Within DFT (PBEsol), wurtzite cadmium(II) oxide is found to have an energy difference ΔE with respect to the zincblende phase of -11.77 meV per atom.
Within DFT (PBEsol), SrLaInSn (F-43m) is found to have a ΔH_f of -0.56 eV per atom.
Y3IrNi2Al3 (P-62m) was studied in DFT (PBEsol), where its atomic volume equals 18.1 A^3/atom.
Within DFT (LDA), TiPdNiSn (F-43m) (remark: without LO-TO splitting) is found to have a highest phonon wavenumber at q = 0 (without LO–TO splitting) of 198 1/cm.
ZrTaSn2S4Se4 (C2/m) was studied in rVV10, where its atomic volume equals 23.8 A^3/atom.
LuNbO4 (lutetium niobate) (P4/nbm) was studied in DFT (PBEsol) (remark: doubtful), where its m_e* equals 2.98 m0.
Within HSEsol, TiPt5 (Cmmm) is found to have an atomic volume of 14.7 A^3/atom.
orthorhombic WSnO4 was studied in r²SCAN+SOC, where its calculated E_g equals 1.46 eV. In the lab, it shows a band gap of 1.7 eV (α (orthorhombic), indirect, approximate).
MgIn2SnO6 (R3) (+1% uniaxial strain parallel to [1-100]) was studied in AM05, where its calculated E_g equals 1.76 eV.
Sr4Cd4SiGe3 (I4mm) (same cell size and shape as Ca4Cd4SiGe3) was studied in hybrid DFT (HSE06), where its DOS within ~0.4 eV of E_F equals 0.171 states/eV per atom.
Within vdW-DF3-opt2, AlIn5P6 (P-31m) is found to have a DOS within ~0.4 eV of E_F of 0.381 states/eV per atom and a highest zone-center phonon frequency of the computed cell of 263.3 1/cm.
AlInGa4P4Sb2 (P1) was studied in r²SCAN+SOC, where its hole effective mass m_h* harmonically averaged over directions equals 0.181 m0.
TiMo5 (P4/mmm) was studied in BLYP (remark: doubtful: the average over energy may be far from the value at the Fermi level itself, and can even change the other way), where its DOS within ~0.2 eV of E_F equals 0.615 states/eV per atom.
ScIr2Al3 (P6/mmm) was studied in DFT (r2SCAN), where its DOS within ~0.2 eV of E_F equals 0.557 states/eV per atom, its intraband plasma frequency ω_p (isotropic average) equals 5.212 eV, its unscreened plasma energy in the basal plane equals 4.006 eV, its Drude plasma frequency for light polarized along c equals 7.029 eV, its bulk resistivity × MFP, directional mean equals 11.46 10⁻¹⁶ Ω m² and its resistivity–mean free path product in the basal plane equals 14.14 10⁻¹⁶ Ω m².
RhPt4Al5 (P4/mmm) (same cell size and shape as RhNi4Al5) was studied in DFT (r2SCAN), where its DOS within ~0.2 eV of E_F equals 0.355 states/eV per atom.
8H-zinc sulphide (P6_3mc) (+1.6% biaxial strain parallel to (11-20)) was studied in DFT (PBEsol) (remark: without LO-TO splitting), where its highest phonon wavenumber at q = 0 (without LO–TO splitting) equals 330 1/cm. Experiment gives unstrained ZnS (F-43m) a highest zone-centre phonon of 278 cm⁻¹ (at 16 K, by Raman scattering).
Within DFT (PBEsol), ZrV5Ga2N2 (Amm2) is found to have an atomic volume of 12.4 A^3/atom.
HfCuZn (P-6m2) was studied in DFT (r2SCAN), where its DOS within ~0.2 eV of E_F equals 0.708 states/eV per atom, its average Fermi velocity equals 4.764 10⁵ m/s, its intraband plasma frequency ω_p (isotropic average) equals 5.536 eV, its unscreened plasma energy in the basal plane equals 4.718 eV, its Drude plasma frequency for light polarized along c equals 6.885 eV and its bulk resistivity × MFP, directional mean equals 8.520 10⁻¹⁶ Ω m².
Within DFT (PBEsol), Cu8Ge (I4/mmm) is found to have an atomic volume of 11.7 A^3/atom.
GaAl3PN3 (Pm) was studied in PET-OMAD-S (machine-learned potential), where its bulk modulus B equals 149 GPa.
Sc2YAlO6 (R-3) was studied in DFT (r2SCAN), where its ΔH_f equals -3.58 eV per atom.
InAl2P2As (Cm) was studied in DFT (LDA) (remark: without LO-TO splitting), where its highest phonon wavenumber at q = 0 (without LO–TO splitting) equals 443 1/cm.
Within DFT (PBEsol), wolframite-type nickel(II) tungstate (remark: not the ground state) is found to have an atomic volume of 10.4 A^3/atom. Experimentally, it has a volume of 10.65 Å³/atom (diffraction).
Within PET-MAD-S 1.6 (machine-learned potential), Cs2LiWF6 (Fm-3m) (remark: without LO-TO splitting) is found to have a highest phonon wavenumber at q = 0 (without LO–TO splitting) of 504 1/cm.
Within DFT (PBEsol), MgSc2Hf (P4/mmm) is found to have an elastic-constant Debye temperature T_D of 303.8 K.
Ba4SSe3 (P4/mmm) (same cell size and shape as Sr4SSe3) was studied in hybrid DFT (HSE06), where its calculated E_g equals 2.46 eV.
Within SCAN, Ti2WAl (P4/mmm) is found to have a calculated E_g of 0.00 eV.
Within DFT (r2SCAN), Ag2AsS3 (Imm2) (-3% biaxial strain in the (100) plane) is found to have an average of the two in-plane principal stresses (tension taken as positive) of -2.475 GPa.
monoclinic hafnia (P2_1/c) (+1% uniaxial strain parallel to [001]) was studied in evGW0@PBEsol, where its calculated minimum direct band gap equals 6.086 eV. Experiment gives unstrained HfO2 (monoclinic, P21/c) a smallest direct gap of 5.61 eV (powder, 300 K, diffuse reflectance).
CuGa3P2Te2 (P-4m2) was studied in WC, where its bulk modulus B equals 67 GPa.
Within rigid-ion Morse (force field), ZnSiO3 (zinc metasilicate) (Amm2) is found to have a Hill-averaged shear modulus G_H of 55.50 GPa, an aggregate Young's modulus Y (VRH) of 143.6 GPa, a VRH Poisson's ratio of 0.294, an aggregate compressional wave velocity V_P of 7.155 km s⁻¹, a transverse wave speed c_T in a polycrystalline solid of 3.867 km s⁻¹ and an elastic-constant Debye temperature T_D of 551.3 K.
Mg2CdHg4Te7 (R3m) was studied in optB88-vdW (remark: doubtful: it includes the strain energy of another functional's geometry), where its ΔH_f equals -0.36 eV per atom.